First-principles data

WMoO6 (Amm2)
functional: GGA-PBEsol
mean atomic volume: 14 A^3/atom

CoFe (Pmm2), -1% biaxial strain in the (001) plane
functional: MEAM (force field)
mean atomic volume: 11 A^3/atom
experimental value: unstrained CoFe (Pm-3m): volume = 11.66 Å³/atom (diffraction)

CaCu5-type lanthanum pentanickel (P6/mmm)
functional: GGA-PBEsol
mean atomic volume: 14 A^3/atom
experimental value: volume = 14.42 Å³/atom (diffraction)

monoclinic YCN (C2/m)
functional: r²SCAN
mean atomic volume: 14 A^3/atom

BiSbTe3 (Pmc21), -0.8% biaxial strain in the (001) plane
functional: PBE+D3(BJ)
mean atomic volume: 32 A^3/atom

cubic perovskite caesium calcium fluoride (Pm3̄m), -2% (001) biaxial strain
functional: GGA-PBEsol
mean atomic volume: 18 A^3/atom

Ba4TeSe3 (Pm-3m)
functional: LAK
mean atomic volume: 40 A^3/atom

monoclinic AlGa₅As₆ (Cm)
functional: GFN1-xTB (tight binding)
mean atomic volume: 24 A^3/atom

orthorhombic W₂VTiN₂ (C222₁)
functional: LDA
mean atomic volume: 11 A^3/atom

orthorhombic Al₆NbTi (Cmmm), -0.5% axial strain in the [100] direction
functional: GGA-PBE
mean atomic volume: 16 A^3/atom

trigonal TiSiC₂ (P3m1)
functional: GGA-PBEsol
mean atomic volume: 12 A^3/atom

cubic InCa (Pm3̄m), +2% axial strain in the [111] direction
functional: PET-MAD-S 1.6 (machine-learned potential)
mean atomic volume: 29 A^3/atom

hexagonal Nb₅TaN₆ (P6̄2m)
functional: GGA-PBEsol
mean atomic volume: 10 A^3/atom

SnGeSi2O8 (P1), +0.75% uniaxial strain along [001]
functional: PET-OMAD-S (machine-learned potential)
mean atomic volume: 18 A^3/atom

rhombohedral HfNCl (hafnium chloronitride) (R3̄m)
functional: PET-OMAD-S+D3(BJ) (machine-learned potential)
mean atomic volume: 16 A^3/atom

cubic ordered Mg₀.₇₅Zn₀.₂₅O (Pm3̄m)
functional: PBE+D3(BJ)
mean atomic volume: 10 A^3/atom

CsCl-type ZrNi
functional: GGA-PBEsol
mean atomic volume: 16 A^3/atom
experimental value: ZrNi (Cmcm): volume = 16.65 Å³/atom (diffraction)

wurtzite BP (P63mc), +3% uniaxial strain along [11-20]
functional: MACE-MPA-0 (machine-learned potential)
mean atomic volume: 12 A^3/atom
experimental value: unstrained BP (F-43m): volume = 11.77 Å³/atom (diffraction)

scheelite-type yttrium chromate(V), -1% (001) biaxial strain
functional: PET-OMat-S (machine-learned potential)
mean atomic volume: 12 A^3/atom
experimental value: unstrained YCrO4 (I41/amd): volume = 13.17 Å³/atom (diffraction)

monoclinic MoZrTi₂C₄ (C2/m), +0.75% (001) biaxial strain
functional: GGA-PBEsol
mean atomic volume: 11 A^3/atom

cubic Ni₂FeO₄ (Fd3̄m)
functional: WC
remark: doubtful
mean atomic volume: 9 A^3/atom

orthorhombic Sn₂FeMnCo (Pbcm)
functional: GGA-PBE
mean atomic volume: 16 A^3/atom

Cd3ZnO4 (Cm)
functional: LDA
mean atomic volume: 15 A^3/atom

alpha-quartz silicon(IV) oxide (P3₂21), -3% (0001) biaxial strain
functional: non-SCC DFTB (tight binding)
mean atomic volume: 12 A^3/atom
experimental value: unstrained SiO2 (P3221): volume = 12.54 Å³/atom (diffraction)